DFT results

At the DFT (r2SCAN) level, VIrAl₂ intermetallic (P4/mmm) shows an in-plane ρ0 × λ (⊥ c) of 7.965 10⁻¹⁶ Ω m² and an out-of-plane (c-axis) ρλ product of 21.63 10⁻¹⁶ Ω m². At the vdW-DF-cx level, elemental fluorine (R3̄m) (P = 1 GPa) (remark: without LO-TO splitting) shows a highest phonon wavenumber at q = 0 (without LO–TO splitting) of 962 cm⁻¹. According to EAM (force field), copper (under biaxial strain of +1% in the (110) plane) has a volume of 11.9 Å^3/atom. In the lab, unstrained Cu (Fm-3m) shows a volume of 11.49 Å³/atom (180 K, diffraction). According to hybrid DFT (HSE06), TlAlCl₂F₄ (C2/m) has a calculated minimum direct band gap of 3.083 eV. At the optB88-vdW level, aluminum orthoniobate (F4̄3m) (remark: without LO-TO splitting) shows a highest phonon wavenumber at q = 0 (without LO–TO splitting) of 1013 cm⁻¹. According to RPA@PBEsol, Zn₃CoN (zinc cobalt nitride) (P4/mmm) (remark: doubtful: it includes the strain energy of another functional's geometry) has an E_mix (ref. Co₄N and Zn₄N, both Pm3̄m) of -5.814 meV/atom. According to LDA (VWN), cadmium hafnate (R3̄) has a calculated minimum direct band gap of 3.005 eV. According to r²SCAN+D3(BJ), BaMgZnGa₂ intermetallic (I4̄m2) (+1% [110] uniaxial strain) has a volume of 23.3 Å^3/atom. At the DFT (PBEsol) level, CuHg₂GaTe₃S (Cm) (under biaxial strain of +1.2% in the (001) plane) shows a strain energy per atom of 1.302 meV/atom and a direction-averaged in-plane stress σip (positive for tension) of 0.614 GPa. According to DD-r²SCANH, aluminium orthophosphate (Cmcm) has a calculated VBM–CBM gap of 9.62 eV. When AlPO4 (phase not stated) is measured, the optical gap is 8.1 eV. According to MACE-MPA-0 (machine-learned potential), Ni₂Ag₂SnSb (nickel silver tin antimonide) (P4mm) has an enthalpy of formation of 0.01 eV per atom. At the PET-OMAD-S (machine-learned potential) level, KNaC₂N₂ (C2/c) shows an enthalpy of formation of -0.19 eV per atom. At the LDA (VWN) level, MgHfPtZn intermetallic (F4̄3m) (under biaxial strain of -0.75% in the (001) plane) shows a near-Fermi-level density of states (DOS, window half-width ≈ 0.2 eV) of 0.461 states/eV per atom and an average band velocity magnitude at EF of 4.290 10⁵ m/s. At the rVV10 level, SnMo₂S₅Se (Cm) (remark: without LO-TO splitting) shows a highest phonon wavenumber at q = 0 (without LO–TO splitting) of 422 cm⁻¹. According to hybrid DFT (HSE06), CaIn₂PbI₆ (calcium indium lead iodide) (R3) has a c44 of 6.73 GPa, a highest Γ-point phonon frequency of the simulation cell of 151.8 cm⁻¹, a polycrystalline Poisson's ratio ν (Hill average) of 0.360, a longitudinal wave speed cL in a polycrystal of 2.185 km s⁻¹, a S-wave velocity of the polycrystalline material of 1.022 km s⁻¹ and a Debye temperature from elastic constants of 95.78 K. At the GAM level, Ni₂As (nickel arsenide) (Fm3̄m) shows a near-Fermi-level density of states (DOS, window half-width ≈ 0.2 eV) of 0.856 states/eV per atom, an average band velocity magnitude at EF of 4.440 10⁵ m/s, a Hill-averaged shear modulus GH of 37.45 GPa, a modulus of elasticity (Hill average) of 102.3 GPa, a c11 of 150.1 GPa and a c12 of 116.3 GPa.